Calculated properties

| Crystal | Symmetry | System | Method | Remark | Result | expt. |
|---|---|---|---|---|---|---|
| Co₂OS | P6̄m2, No. 187 | external pressure of 10 GPa | DFT-PBE | - | D(E) averaged from about 0.2 eV below to about 0.2 eV above E_F 0.567 states/eV per atom; mean Fermi speed 1.936 10⁵ m/s | - |
| CoAg₂Sb | Fm3̄m, No. 225 | - | r2SCAN+rVV10 | not the ground state | D(E) averaged from about 0.2 eV below to about 0.2 eV above E_F 0.248 states/eV per atom; mean Fermi speed 5.473 10⁵ m/s; spin polarization ratio near the Fermi energy 12.20 %; maximum atom-resolved spin moment 1.954 Bohr magnetons | - |
| Pd₃Pt₃GeSi₂ | P6̄2m, No. 189 | (0001) biaxial strain, ε = +1.2% | DFT-PBE | - | D(E) averaged from about 0.2 eV below to about 0.2 eV above E_F 0.192 states/eV per atom; elastic strain energy 2.302 meV atom⁻¹; mean in-plane stress σ_∥ (positive = tensile) 1.826 GPa | - |
| MoNb₂HfSi₄ | Pmmm, No. 47 | external pressure of 10 GPa | DFT-PBEsol | - | D(E) averaged from about 0.2 eV below to about 0.2 eV above E_F 0.525 states/eV per atom | - |
| NiO | Fm3̄m, No. 225 | - | DFT (LDA) | not the ground state | D(E) averaged from about 0.2 eV below to about 0.2 eV above E_F 0.997 states/eV per atom; mean Fermi speed 3.982 10⁵ m/s; maximum atom-resolved spin moment 0.000 Bohr magnetons | ordered moment = 1.9 μB (rhombohedrally distorted rocksalt, antiferromagnetic, for Ni, 7.7 K, neutron powder diffraction) |
| Sr | Im3̄m, No. 229 | - | DFT-PBEsol | - | D(E) averaged from about 0.2 eV below to about 0.2 eV above E_F 1.147 states/eV per atom; mean Fermi speed 2.841 10⁵ m/s; shear modulus (VRH average) 6.99 GPa; modulus of elasticity (Hill average) 17.71 GPa; second-order elastic constant C11 15.28 GPa; second-order elastic constant C12 11.33 GPa | Sr (Fm-3m): shear modulus = 6.03 GPa; Sr (fcc, Fm-3m): Young's modulus = 15.7 GPa (300 K, annealed) |
| Na₃Sb | Pmm2, No. 25 | +2.4% uniaxial deformation along [010] | RPBE | doubtful | D(E) averaged from about 0.2 eV below to about 0.2 eV above E_F 0.224 states/eV per atom; mean Fermi speed 6.642 10⁵ m/s | - |
| Mo₃C₂P | R32, No. 155 | (0001) biaxial strain, ε = +2% | DFT-PBEsol | - | D(E) averaged from about 0.2 eV below to about 0.2 eV above E_F 0.279 states/eV per atom | - |
| NbVCN | P3m1, No. 156 | (112̄0) plane strained biaxially by +3%, remaining dimensions unchanged | DFT-PBE | - | D(E) averaged from about 0.2 eV below to about 0.2 eV above E_F 0.554 states/eV per atom; mean Fermi speed 3.208 10⁵ m/s; elastic strain energy 37.26 meV atom⁻¹; mean in-plane stress σ_∥ (positive = tensile) 18.91 GPa | - |
| MoTaSe₂Te₂ | P3m1, No. 156 | (0001) biaxial strain, ε = -1.2% | rev-vdW-DF2 | - | D(E) averaged from about 0.2 eV below to about 0.2 eV above E_F 0.551 states/eV per atom; elastic strain energy 4.035 meV atom⁻¹; mean in-plane stress σ_∥ (positive = tensile) -2.139 GPa | - |
| NiTi₂ | I4/mcm, No. 140 | using the Zr₂Ni cell parameters | DFT-r2SCAN | - | D(E) averaged from about 0.2 eV below to about 0.2 eV above E_F 1.842 states/eV per atom | - |
| IrRuSi₄ | R3̄m, No. 166 | (0001) biaxial strain, ε = -0.5% | DFT-PBE | - | D(E) averaged from about 0.2 eV below to about 0.2 eV above E_F 0.549 states/eV per atom; elastic strain energy 0.277 meV atom⁻¹; mean in-plane stress σ_∥ (positive = tensile) -0.371 GPa | - |
| InCoNi | P6₃/mmc, No. 194 | - | DFT-PBE | - | D(E) averaged from about 0.2 eV below to about 0.2 eV above E_F 1.271 states/eV per atom; spin polarization ratio near the Fermi energy -47.92 %; maximum atom-resolved spin moment 0.806 Bohr magnetons | - |
| Pb₂Pd | I4/mcm, No. 140 | (001) biaxial strain, ε = +1.5% | DFT-PBE | - | D(E) averaged from about 0.2 eV below to about 0.2 eV above E_F 0.531 states/eV per atom; elastic strain energy 3.390 meV atom⁻¹; mean in-plane stress σ_∥ (positive = tensile) 1.518 GPa | - |
| VTiTa₂C₄ | C2/m, No. 12 | - | DFT-PBEsol | - | D(E) averaged from about 0.2 eV below to about 0.2 eV above E_F 0.411 states/eV per atom | - |
| Zn₄Se₃S | Pm3̄m, No. 221 | - | DFT (LDA) | - | D(E) averaged from about 0.2 eV below to about 0.2 eV above E_F 0.287 states/eV per atom | - |